PBE+D3(BJ) gives In2TeSe [R3m] a mean atomic volume of 31.8 A^3/atom. PET-OMat-S (machine-learned potential) gives SnSi5C6 [P3m1] (-1.5% biaxial strain in the (0001) plane) a mean atomic volume of 11.1 A^3/atom. optB88-vdW gives ZrVMo2Si4 [Pmm2] a mean atomic volume of 15.7 A^3/atom. GGA-PBEsol predicts that tantalum niobium antimonide (TaNbSb<sub>2</sub>) [P1] (P1 order with 56% unlike pairs) has a mean atomic volume of 20.7 A^3/atom. PET-OMat-S (machine-learned potential) predicts that GeCSn<sub>6</sub> [Cm] has a mean atomic volume of 29.3 A^3/atom. CHGNet 0.3.0 (machine-learned potential) predicts that tungsten titanium oxide (WTiO<sub>4</sub>) [Cmmm] (+2% biaxial strain in the (010) plane) (remark: doubtful: it relaxed to a cell whose proportions differ from the given one's by over 8%) has a mean atomic volume of 11.9 A^3/atom. GGA-PBE predicts that WP (tungsten phosphide) [P-6m2] (-1% uniaxial strain along [11-20]) has a mean atomic volume of 14.6 A^3/atom. Experimentally, unstrained WP (Pnma) has a volume of 14.39 Å³/atom (diffraction). PET-OMAD-S+D3(BJ) (machine-learned potential) gives GaBNP [P-6m2] a mean atomic volume of 14.9 A^3/atom. GGA-PBEsol predicts that white tin (tin) has a mean atomic volume of 26.9 A^3/atom. Experimentally, Sn (I41/amd) has a volume of 27.05 Å³/atom (diffraction). PBE+D3(BJ) predicts that InTe (indium monotelluride) [P6<sub>3</sub>/mmc] has a mean atomic volume of 35.0 A^3/atom. Measurements on InTe (Fm-3m) find a volume of 29.22 Å³/atom (diffraction). GGA-PBE gives wurtzite zinc(II) selenide [P6<sub>3</sub>mc] (-1.5% biaxial strain in the (0001) plane) a mean atomic volume of 23.1 A^3/atom. Measurements on unstrained ZnSe (P63mc) find a volume of 22.39 Å³/atom (diffraction). MACE-MPA-0 (machine-learned potential) predicts that Sc<sub>5</sub>C<sub>3</sub>N [P6<sub>3</sub>mc] (at 6 GPa) has a mean atomic volume of 14.5 A^3/atom. GFN1-xTB (tight binding) predicts that indium gallium nitride (InGa<sub>2</sub>N<sub>3</sub>) [P6<sub>3</sub>mc] (-0.5% biaxial strain in the (0001) plane) has a mean atomic volume of 14.2 A^3/atom. GGA-PBE predicts that SrCaCr<sub>2</sub>Bi<sub>4</sub> intermetallic [P4mm] (remark: not the ground state) has a mean atomic volume of 29.5 A^3/atom. GGA-PBEsol gives yttrium scandium aluminum nitride (Y<sub>2</sub>Sc<sub>2</sub>AlN<sub>5</sub>) [C2/m] a mean atomic volume of 12.0 A^3/atom. SevenNet-l3i5 (machine-learned potential) predicts that Ga2AlAs3 [I-4m2] has a mean atomic volume of 23.8 A^3/atom. r²SCAN predicts that B2 CoAl [Pm-3m] has a mean atomic volume of 11.2 A^3/atom. rev-vdW-DF2 predicts that mercury indium sulfide (Hg<sub>3</sub>In<sub>2</sub>S<sub>6</sub>) [P3m1] has a mean atomic volume of 25.4 A^3/atom. SevenNet-l3i5 (machine-learned potential) gives Zr<sub>3</sub>SiO<sub>8</sub> [Pmmm] a mean atomic volume of 10.5 A^3/atom. r²SCAN predicts that titanium tantalum carbide (TiTaC<sub>2</sub>) [P4/mmm] has a mean atomic volume of 10.7 A^3/atom. r²SCAN gives ScTaO4 [Cmc21] (at 15 GPa) a mean atomic volume of 11.4 A^3/atom. MACE-MPA-0 (machine-learned potential) gives magnesium tin zinc oxide (MgSnZn<sub>2</sub>O<sub>4</sub>) [Cm] a mean atomic volume of 13.7 A^3/atom. GGA-PBEsol gives YAlO<sub>3</sub> (yttrium orthoaluminate) [R-3c] (+1.5% biaxial strain in the (0001) plane) a mean atomic volume of 10.3 A^3/atom. In experiments on unstrained YAlO3 (P63/mmc), the volume is 12.34 Å³/atom (diffraction). MACE-MPA-0 (machine-learned potential) predicts that rutile hafnia [P4<sub>2</sub>/mnm] has a mean atomic volume of 12.7 A^3/atom. Experimentally, HfO2 (P21/c) has a volume of 11.53 Å³/atom (diffraction). PET-OMAD-S (machine-learned potential) gives HfSi2O6 [C222] (at 2 GPa) a mean atomic volume of 16.6 A^3/atom. GGA-PBE gives gallium aluminum nitride (GaAlN<sub>2</sub>) [P3m1] (P3m1 order with 17% unlike pairs) a mean atomic volume of 11.2 A^3/atom. PBE+D3(BJ) predicts that GaAlP2 [R3m] has a mean atomic volume of 20.5 A^3/atom. GGA-PBEsol gives Zn<sub>4</sub>SeTe<sub>3</sub> [Pm] a mean atomic volume of 26.5 A^3/atom. rev-vdW-DF2 predicts that AuCuAl intermetallic [P3m1] (at 9 GPa) has a mean atomic volume of 14.3 A^3/atom. SevenNet-0 (machine-learned potential) gives calcium cadmium zinc antimonide (CaCdZnSb<sub>2</sub>) [P3m1] (-2% biaxial strain in the (0001) plane) a mean atomic volume of 27.9 A^3/atom. PET-OMAD-S (machine-learned potential) predicts that NiPtAg6Cu8 [Pm] (-2.4% biaxial strain in the (010) plane) has a mean atomic volume of 13.3 A^3/atom. MACE-MPA-0 (machine-learned potential) gives L12 Pd<sub>3</sub>Fe a mean atomic volume of 14.8 A^3/atom.